First-principles data

LiFeZr2O6 (R3) was studied in MACE-MPA-0 (machine-learned potential), where its cell volume per atom equals 12.0 A^3/atom.

Within SOGGA, WAl₅ (R32) is found to have a cell volume per atom of 15.1 A^3/atom.

Within HSE06, HgMg3S2Te2 (Cm) is found to have a formation energy per atom of -1.03 eV/atom.

Within HSE06, La₂PdZnO₆ (R-3) is found to have a cell volume per atom of 12.3 A^3/atom.

BaSrSn (F-43m) was studied in vdW-DF2, where its ν (Hill average) equals 0.274, its longitudinal wave velocity of the polycrystalline aggregate equals 3.039 km s⁻¹, its polycrystalline transverse sound velocity equals 1.697 km s⁻¹ and its θD from elastic constants equals 153.7 K.

ordered Ga₀.₅Al₀.₅Sb (I-42d) was studied in r2SCAN, where its calculated density equals 4.843 g/cc, its mean nearest-neighbour (NN) spacing equals 2.662 angstrom, its lattice parameter a equals 6.156 angstrom, its c equals 12.31 angstrom and its mean nearest-neighbour (NN) distance of antimony for a coordination number of 4 equals 2.666 angstrom.

Within r2SCAN, Y₃Au₂In (P4/mmm) is found to have a formation energy per atom of -0.84 eV/atom.

Within PBEsol, SrAl2HfO6 (R3) is found to have a formation energy per atom of -3.16 eV/atom.

B11 TiAg (P4/nmm) (+2.4% uniaxial strain along [110]) was studied in MACE-MPA-0 (machine-learned potential) (remark: without LO-TO splitting), where its highest optical phonon frequency at Γ equals 280 cm^-1.

Within PET-MAD-S 1.6 (machine-learned potential), MgAgAs (P4/nmm) is found to have an elastic constant C44 of 27.54 GPa, a ν (Hill average) of 0.323, a longitudinal wave velocity of the polycrystalline aggregate of 4.253 km s⁻¹, a polycrystalline transverse sound velocity of 2.174 km s⁻¹ and a θD from elastic constants of 272.1 K.

Within rVV10, MgSiO₃ (P2₁/m) is found to have a cell volume per atom of 11.4 A^3/atom. Experiment gives MgSiO3 (Pbca) a volume of 10.39 Å³/atom (diffraction).

Within HSE06, hexagonal PtSn ((0001)-plane biaxial strain: -1.5%) is found to have a calculated energy gap of 0.00 eV. In the lab, unstrained PtSn (B8_1, P63/mmc) shows a band gap of 0 eV (a metal, no gap).

tetrarooseveltite (BiAsO₄) was studied in PBEsol, where its formation energy per atom equals -1.39 eV/atom. Measurements on BiAsO4 (phase not stated) find a formation enthalpy of -795.21 kJ/mol (298.15 K).

Within SevenNet-l3i5 (machine-learned potential), Al₃N₂Sb (P3m1) (remark: doubtful: it relaxed to a cell whose proportions differ from the given one's by over 8%; without LO-TO splitting) is found to have a highest optical phonon frequency at Γ of 782 cm^-1.

HgTe (P4₂/mnm) (+1.5% (001) biaxial strain, out-of-plane dimension fixed) was studied in optPBE-vdW (remark: without LO-TO splitting), where its highest optical phonon frequency at Γ equals 119 cm^-1. Experiment gives HgTe (zinc blende, F-43m) a highest zone-centre phonon of 116 cm⁻¹ (film, 1.5 K, resonant Raman scattering).

Within PET-OMAD-S (machine-learned potential), Mg₄SnSe₂Te₃ (R3m) is found to have a frequency of the lowest Γ-point optical mode (negative values denote imaginary frequencies) of 46.38 cm^-1.

Within r2SCAN, MoN (P6₃/mmc) is found to have a cell volume per atom of 10.0 A^3/atom. When MoN (P63mc) is measured, the volume is 10.01 Å³/atom (diffraction).

Sr₂F₂ClBr (P4mm) was studied in r2SCAN, where its calculated density equals 4.336 g/cc, its mean nearest-neighbour (NN) spacing equals 2.720 angstrom, its lattice parameter a equals 4.167 angstrom, its c equals 7.246 angstrom and its average Sr-site bond length (4 nearest neighbors) equals 2.502 angstrom.

Within MS0, RbSrCO₃F (P-6m2) (+2% (10-10) biaxial strain, out-of-plane dimension fixed) is found to have a strain energy Es of 3.624 meV per atom and an average in-plane normal stress (+ tensile, − compressive) of 2.021 GPa.

Within PET-OMAD-S (machine-learned potential), Pt₂PdAu₃ (P-3m1) is found to have a formation energy per atom of -0.02 eV/atom.

Within LDA, VTl2F4 (I4/mmm) (+0.8% biaxial strain in the (001) plane) is found to have a density of states within about 0.2 eV of the Fermi energy of 0.402 states/eV per atom, a degree of spin polarisation around EF of 82.09 % and a maximum site-projected spin moment of 2.842 μB.

PbZn₄Se₅ (Imm2) was studied in PBEsol, where its frequency of the lowest Γ-point optical mode (negative values denote imaginary frequencies) equals 18.76 cm^-1, its one-third of the trace of the high-frequency dielectric tensor equals 8.111 and its directionally averaged long-wavelength refractive index equals 2.848.

Sc₃In₃GaN₇ (R3m) was studied in r2SCAN, where its cell volume per atom equals 11.6 A^3/atom.

ordered Hf₀.₇₅Ti₀.₂₅Sn₂ (P422) was studied in PBEsol, where its cell volume per atom equals 23.6 A^3/atom.

CsSiSe₃ (P-1) was studied in HSE06, where its calculated energy gap equals 2.47 eV.

Mg₃SSe₂ (Immm) was studied in r2SCAN, where its calculated lowest direct bandgap equals 2.664 eV.

Ba₂SrZn (Cmm2) was studied in HSE06, where its density of states within about 0.4 eV of the Fermi energy equals 1.008 states/eV per atom.

CsMg₄PAs₂ (P4/mmm) ((100)-plane biaxial strain: -1%) was studied in vdW-DF3-opt1, where its strain energy Es equals 1.218 meV per atom and its average in-plane normal stress (+ tensile, − compressive) equals -0.751 GPa.

Sn3C5 (P-43m) was studied in r2SCAN (remark: without LO-TO splitting), where its highest optical phonon frequency at Γ equals 672 cm^-1.

BeAg₂IBr₃ (Cm) was studied in PET-OMAD-S (machine-learned potential), where its cell volume per atom equals 29.7 A^3/atom.

Mg₂Y₂LuIn (P-3m1) ((0001)-plane biaxial strain: -1.5%) was studied in PBEsol, where its density of states within about 0.2 eV of the Fermi energy equals 0.835 states/eV per atom, its strain energy Es equals 5.028 meV per atom and its average in-plane normal stress (+ tensile, − compressive) equals -2.220 GPa.

Within LDA, RbYS₂ (P6₃/mmc) is found to have a frequency of the lowest Γ-point optical mode (negative values denote imaginary frequencies) of 51.49 cm^-1.